{"formula": "Ca₂CoNiN₂ (calcium cobalt nickel nitride)", "sg": "Pmmm", "case": "iron atom occupying a cobalt lattice site, site fraction 1/4", "xc": "PBEsol", "remark": "doubtful", "near-Fermi-level density of states (DOS, window half-width ≈ 0.4 eV) [states/eV per atom]": 0.514, "DOS spin polarization near E_F [%]": 0.22, "total spin magnetic moment of the cell [Bohr magnetons]": 0.783, "maximum atom-resolved spin moment [Bohr magnetons]": 1.728}
{"formula": "Fr₄IrO₄ (francium iridium oxide)", "sg": "C2/m", "case": "neutral missing iridium atom, supercell of 36 atoms", "xc": "PBE0", "remark": "not the ground state", "calculated energy gap between occupied and unoccupied states [eV]": 0.531, "total spin magnetic moment of the cell [Bohr magnetons]": 7, "maximum atom-resolved spin moment [Bohr magnetons]": 0.988}
{"formula": "YSc₂InN (yttrium scandium indium nitride)", "sg": "P4/mmm", "xc": "WC", "near-Fermi-level density of states (DOS, window half-width ≈ 0.4 eV) [states/eV per atom]": 0.484}
{"formula": "zinc-blende InP", "sg": "F-43m", "case": "(110) surface, 18.7 Å film", "xc": "PBEsol", "ionisation energy [eV]": 5.18, "expt.": "ionisation energy 5.69 eV ((110) face, photoelectric threshold)"}